{"formula": "alpha-HgI₂", "sg": "P4₂/nmc", "xc": "vdW-DF3-opt2", "formation energy [eV per atom]": -0.24, "measured": "formation enthalpy -25.3 kcal/mol, or -0.366 eV/atom (298 K)"}
{"formula": "KScS₂", "sg": "P6₃/mmc", "xc": "r2SCAN+rVV10", "formation energy [eV per atom]": -2.05}
{"formula": "KAg₂PS₄", "sg": "I-42m", "xc": "r2SCAN meta-GGA", "formation energy [eV per atom]": -0.60}
{"formula": "NaClO₄", "sg": "C222₁", "xc": "DFT (PBE)", "formation energy [eV per atom]": -0.54, "measured": "NaClO4 (Cmcm): formation enthalpy -378 kJ/mol"}
{"formula": "PtAu7In2", "sg": "Amm2", "xc": "r2SCAN meta-GGA", "formation energy [eV per atom]": -0.14}
{"formula": "KSiF₅", "sg": "P4₂nm", "xc": "DFT (PBE)", "formation energy [eV per atom]": -3.12}
{"formula": "LiAlSiS₄", "sg": "Pc", "xc": "r2SCAN meta-GGA", "formation energy [eV per atom]": -1.15}
{"formula": "CoCrO(PO₄)", "sg": "C2/m", "xc": "r2SCAN+U", "formation energy [eV per atom]": -2.17}
{"formula": "Fe2WO6", "sg": "I41/amd", "xc": "DFT (PBE)", "formation energy [eV per atom]": -1.65}
{"formula": "KH₃F₄", "sg": "R-3c", "xc": "r2SCAN meta-GGA", "formation energy [eV per atom]": -2.08, "measured": "formation enthalpy -1577 kJ/mol (298.15 K, National Bureau of Standards evaluated thermochemical data)"}
{"formula": "BaCrSi₄O₁₀", "sg": "P4/ncc", "xc": "r2SCAN+U", "formation energy [eV per atom]": -3.05}
{"formula": "Cr₂WO₆", "sg": "P-31m", "xc": "r2SCAN meta-GGA", "formation energy [eV per atom]": -2.37}
{"formula": "LaReB₄", "sg": "Cmmm", "xc": "r2SCAN meta-GGA", "formation energy [eV per atom]": -0.48}
{"formula": "CaVF₆", "sg": "R-3", "xc": "r2SCAN+U", "formation energy [eV per atom]": -3.50}
{"formula": "RbAlF₄", "sg": "P4/mmm", "xc": "r2SCAN meta-GGA", "formation energy [eV per atom]": -3.57}
{"formula": "LaAu2Sn2", "sg": "P4/nmm", "xc": "r2SCAN meta-GGA", "formation energy [eV per atom]": -0.66}